{"formula": "RuAl2", "sg": "I4/mmm", "case": "+0.75% uniaxial strain along [001]", "xc": "N12", "calculated energy band gap [eV]": 0.00, "measured": "unstrained RuAl2 (Fddd): band gap 0.3 eV (polycrystal, 95% dense, Arrhenius fit of resistivity above 500 K)"}
{"formula": "tetragonal Hf-V-Ga compound HfV2Ga4", "sg": "No. 139", "xc": "HSE06", "calculated energy band gap [eV]": 0.00, "measured": "band gap 0 eV (a metal, no gap)"}
{"formula": "hexagonal Sc2GeTe", "sg": "No. 194", "case": "uniaxially strained by +3.6% along [11-20], zero transverse strain", "xc": "PBEsol", "calculated energy band gap [eV]": 0.00}
{"formula": "tetragonal Ti3NbCN3", "sg": "No. 123", "xc": "WC", "calculated energy band gap [eV]": 0.00}
{"formula": "hexagonal MgGeS2", "sg": "No. 186", "case": "in the MgSnS2 lattice", "xc": "SCAN+rVV10", "calculated energy band gap [eV]": 1.68}
{"formula": "hexagonal BaBr2", "sg": "No. 189", "xc": "LDA", "calculated energy band gap [eV]": 3.49}
{"formula": "orthorhombic Pb3CdTe3S", "sg": "No. 47", "xc": "MN12-SX", "calculated energy band gap [eV]": 0.42}
{"formula": "orthorhombic SnGe3O8", "sg": "No. 65", "xc": "r2SCAN", "calculated energy band gap [eV]": 2.00}
{"formula": "tetragonal Ta-Au-Zn compound TaAu3Zn2", "sg": "No. 123", "xc": "WC", "calculated energy band gap [eV]": 0.00}
{"formula": "tetragonal ZrHfGe2Sb2", "sg": "No. 99", "case": "in the ZrNbGe2Sb2 lattice", "xc": "HSE06", "calculated energy band gap [eV]": 0.00}
{"formula": "tetragonal Fe-Co-Ni compound FeCoNi2", "sg": "No. 123", "case": "(001) biaxial strain, ε∥ = +2%, ε⊥ = 0", "xc": "HSE06", "calculated energy band gap [eV]": 0.00}
{"formula": "4H hexagonal Ag", "case": "(0001) biaxial strain, ε∥ = +2%, ε⊥ = 0", "xc": "MN12-SX", "calculated energy band gap [eV]": 0.00, "measured": "unstrained Ag (phase not stated): band gap 0 eV (a metal, no gap)"}
{"formula": "hexagonal Sn2GeSi", "sg": "No. 187", "xc": "r2SCAN+SOC", "calculated energy band gap [eV]": 0.00}
{"formula": "rhombohedral KIrS2 (potassium iridium sulfide)", "sg": "No. 166", "xc": "MS-B86bl", "calculated energy band gap [eV]": 0.00}
{"formula": "CdI2-type HfSe2", "case": "-2% uniaxial strain parallel to [0001]", "xc": "HSE06+D3(BJ)", "calculated energy band gap [eV]": 1.05, "measured": "unstrained HfSe2 (P-3m1): band gap 1.0 eV (295 K, scanning tunnelling spectroscopy)"}
{"formula": "trigonal Cd3ZnS3Se", "sg": "No. 156", "xc": "M06-SX", "calculated energy band gap [eV]": 1.86}
{"formula": "B3 AlP", "case": "shear strain of +1.5% between the [110] and [001] directions", "xc": "LDA", "calculated energy band gap [eV]": 1.40, "measured": "unstrained AlP (F-43m): band gap 2.45 eV (300 K)"}
{"formula": "SrCa2NSb", "sg": "P4/mmm", "xc": "HSE06", "calculated energy band gap [eV]": 0.95}
{"formula": "triclinic NbS2IBr", "sg": "No. 2", "xc": "HSE06+D3(BJ)", "calculated energy band gap [eV]": 2.21}
{"formula": "Ta3WNi2", "sg": "Fmm2", "xc": "HSE06", "calculated energy band gap [eV]": 0.00}
{"formula": "orthorhombic AgAlO2 (silver aluminum oxide)", "sg": "No. 33", "xc": "HSE06", "calculated energy band gap [eV]": 2.38, "measured": "optical gap 2.8 eV (give or take 0.1, at an unstated temperature, by diffuse reflectance, on a powder)"}
{"formula": "orthorhombic MgZn4S3Te2", "sg": "No. 44", "xc": "RS-DDH", "calculated energy band gap [eV]": 2.11}
{"formula": "orthorhombic Ca4Ag3AuP4 (calcium silver gold phosphide)", "sg": "No. 44", "xc": "HSE06", "calculated energy band gap [eV]": 0.41}
{"formula": "CH5NO2", "sg": "Pc", "case": "at 2 GPa", "xc": "HSE06+D3(BJ)", "calculated energy band gap [eV]": 6.34}
{"formula": "tetragonal CuZn2AlS4 (copper zinc aluminum sulfide)", "sg": "No. 121", "xc": "r2SCAN+D3(BJ)", "calculated energy band gap [eV]": 2.29}
{"formula": "tetragonal ZrNb5C6 (zirconium niobium carbide)", "sg": "No. 123", "xc": "HSE12", "calculated energy band gap [eV]": 0.00}
{"formula": "hexagonal Zr-Au-Cu compound ZrAuCu", "sg": "No. 187", "xc": "HSE06", "calculated energy band gap [eV]": 0.00}
{"formula": "monoclinic MgCd2AsClI2", "sg": "No. 6", "xc": "DD-r2SCANH+SOC", "calculated energy band gap [eV]": 2.57}
{"formula": "orthorhombic Sc2ZrN3 (scandium zirconium nitride)", "sg": "No. 71", "case": "-1.5% uniaxial strain parallel to [010]", "xc": "HSE06", "calculated energy band gap [eV]": 0.00}
{"formula": "CsRbAu2O4", "sg": "Amm2", "xc": "AM05", "calculated energy band gap [eV]": 1.32}
{"formula": "Sm2Rh6BC", "sg": "Fm-3m", "xc": "WC", "calculated energy band gap [eV]": 0.00}
{"formula": "orthorhombic Sr-Au compound Sr2Au", "sg": "No. 58", "xc": "WC", "calculated energy band gap [eV]": 0.00}